First-principles data

According to HSE06, In5N4P (space group R3m) (-1.5% uniaxial strain along [0001]) has a calculated band gap of 0.00 eV.

At the HISS+SOC level, tetragonal Bi1 Na1 O1 Te1 (space group No. 129) shows a calculated band gap of 0.73 eV.

When Ge7 Sn1 (alloy, Fd-3m) is measured, the band gap is 0.49 eV (film, 4 K, photoluminescence peak). According to AM05, trigonal Ge7 Sn1 (space group No. 156) has a calculated band gap of 0.00 eV.

At the HSE06 level, orthorhombic Ca2 O3 V1 (space group No. 71) shows a calculated band gap of 3.58 eV.

At the HSE06 level, monoclinic Cl4 Rb1 S1 Ta1 (space group No. 5) (biaxial ε∥ = +1%, (010) plane) shows a calculated band gap of 3.47 eV.

According to HSE06, CuWS4 (space group P2/c) has a calculated band gap of 0.00 eV.

According to HSE06, trigonal Hg2 Mg1 S1 Se2 (space group No. 156) has a calculated band gap of 0.50 eV.

At the DD-r2SCANH level, monoclinic Cd1 Mg1 Te7 Zn5 (space group No. 8) shows a calculated band gap of 2.32 eV.

According to PBEsol, HgZnO2 (space group R3m) has a calculated band gap of 0.00 eV.

According to HSE06, Mo4W3Al (space group Pmmm) (on the lattice of Ta4W3Al) has a calculated band gap of 0.00 eV.

According to r2SCAN, rhombohedral Al4 As1 Sb3 (space group No. 166) (under 4.5 GPa pressure) has a calculated band gap of 0.00 eV.

According to LDA, Ga5AlP4As2 (space group P3m1) (-2% uniaxial strain along [11-20]) has a calculated band gap of 0.18 eV.

At the PBEsol level, GaAl3As2Bi2 (space group P3m1) (on the lattice of GaAl3As2Sb2) shows a calculated band gap of 0.00 eV.

According to PBEsol, IrIn6 (space group P4/mmm) (+1.5% biaxial strain in the (110) plane) has a calculated band gap of 0.00 eV.

At the TASK level, tetragonal Al2 As1 Cu1 Se2 (space group No. 119) shows a calculated band gap of 1.87 eV.

At the PBEsol level, Na8SF6 (space group R-3) shows a calculated band gap of 2.93 eV.